First-principles data

OFR2 gives WRh (space group P4/mmm) a density of states N(E) averaged over approximately EF ± 0.2 eV of 0.482 states/eV per atom and an average band velocity magnitude at EF of 7.310 10⁵ m/s. DFT-r2SCAN gives In3Ga3As2Sb4 (space group P3m1) (on the lattice of In3Al3As2Sb4) a mean nearest-neighbour distance of 2.642 angstrom and a mean distance between the gallium site and the 4 closest atoms of 2.646 angstrom. DFT-HSE06 predicts that MoCu2Al (space group No. 123) has a volume of 13.4 Å^3/atom. DFT (LDA) gives CsZnInBr4Cl2 (space group No. 5) (remark: doubtful: it includes the strain energy of another functional's geometry) a formation energy per atom of -1.36 eV per atom. DFT-HSE06 predicts that In2MnZnF6 (space group No. 225) (+2% (110) biaxial strain, out-of-plane dimension fixed) has a calculated band gap of 3.81 eV. SevenNet-0 (machine-learned potential) gives LaRu2AsP (space group No. 107) a volume of 18.7 Å^3/atom. DFT-HSE06 gives bismuth dioxide (space group No. 15) (ε_[001] = +2%, uniaxial) a calculated band gap of 2.22 eV. In the lab, unstrained BiO2 (C2/c) shows an optical gap of 2.0 eV (at an unstated temperature). DFT (LDA) gives FeSi2 (space group Fmmm) a net magnetic moment μ of 0.00 μB per atom. DFT-HSE06 gives CaCu3Ge (space group No. 99) a volume of 17.7 Å^3/atom. DFT-PBEsol predicts that NbTiCN (space group No. 10) has a Debye characteristic temperature from elastic data of 824.2 K. MACE-MPA-0 (machine-learned potential) gives Ti3VCN (space group Imm2) a bulk modulus B0 of 176 GPa. DFT-PBEsol predicts that AgBi3S6 (space group No. 2) (ε_[010] = -0.8%, uniaxial) (remark: without LO-TO splitting) has an ω_max(Γ) of 337 cm-1. DFT-PBEsol predicts that Rb2NaLiTe2 (space group No. 115) has a bulk modulus B0 of 19 GPa. r2SCAN+rVV10 predicts that ZrSe3 (space group P21/m) has a calculated lowest direct bandgap of 0.892 eV. DFT-PBEsol gives BaSrTa2N2O4 (space group No. 107) a hole effective mass mh* harmonically averaged over directions of 0.488 m_0 and a highest Gamma-point phonon wavenumber of the calculated cell of 921.1 cm-1. MACE-MPA-0 (machine-learned potential) predicts that SrAg2Zn (space group No. 166) has a formation energy per atom of -0.23 eV per atom. rVV10 gives Nb2S (space group No. 129) a density of states N(E) averaged over approximately EF ± 0.2 eV of 0.698 states/eV per atom. r2SCAN+rVV10 predicts that tellurobismuthite (bismuth telluride) (uniaxial ε_[11-20] = +3%, ε⊥ = 0) has a ΔE vs. the undeformed cell of 6.557 meV/atom and a σ (uniaxial, tension positive) of 1.944 GPa. vdW-DF-cx predicts that SrMgAl4 (space group P6/mmm) (+1% uniaxial strain along [11-20]) (remark: doubtful: the k-mesh, or the interpolation on it, may be too coarse) has a ΔE vs. the undeformed cell of 0.202 meV/atom and a σ (uniaxial, tension positive) of 0.420 GPa. PBEsol+SOC gives CuSiP2 (space group I-42d) (on the lattice of CuGeP2) a calculated band gap of 0.00 eV. HLE17 predicts that ScBiV2O8 (space group I-4m2) has a hole effective mass mh* harmonically averaged over directions of 1.225 m_0. BEEF-vdW gives Sb2Se2ICl (space group No. 12) a calculated band gap of 1.01 eV. SevenNet-0 (machine-learned potential) gives RbPtO6Cl (space group P312) a volume of 15.4 Å^3/atom. rev-vdW-DF2 predicts that hexagonal boron nitride has a calculated band gap of 4.13 eV. Measurements on BN (P63/mmc) find a band gap of 5.9 eV (hexagonal, direct). r2SCANh+SOC predicts that AlInGaBAs4 (space group No. 6) has a calculated band gap of 1.01 eV. rev-vdW-DF2 predicts that Au2HgSiS3Te (space group No. 8) (remark: doubtful: it relaxed to a cell whose proportions differ from the given one's by over 8%) has a volume of 24.6 Å^3/atom. SevenNet-l3i5 (machine-learned potential) predicts that AuGaSe2 (space group No. 115) (remark: without LO-TO splitting) has an ω_max(Γ) of 194 cm-1. mBJ gives NaIrTe2 (space group No. 160) (remark: doubtful) a hole effective mass mh* harmonically averaged over directions of 0.694 m_0. r2SCAN+D3(BJ) predicts that W2SeS2Te (space group No. 1) has a calculated band gap of 0.95 eV. PET-OMat-S (machine-learned potential) gives BaCu2GeS3Se (space group No. 1) ((100) biaxial strain, ε = -1%) (remark: doubtful: this method may have relaxed the cell to another structure than the given one; without LO-TO splitting) an ω_max(Γ) of 359 cm-1. DFT (LDA) predicts that BaMg3La2 (space group No. 123) (ε_[110] = -4.5%, uniaxial) has a density of states N(E) averaged over approximately EF ± 0.2 eV of 0.906 states/eV per atom, a ΔE vs. the undeformed cell of 9.670 meV/atom and a σ (uniaxial, tension positive) of -2.057 GPa. DFT (LDA) predicts that InGaAl2Sb4 (space group No. 115) has a shear modulus (VRH average) of 29.80 GPa, a polycrystalline Young's modulus (Hill) of 75.48 GPa, an elastic stiffness c11 of 99.36 GPa, an elastic stiffness c12 of 22.62 GPa and an elastic stiffness c13 of 39.95 GPa.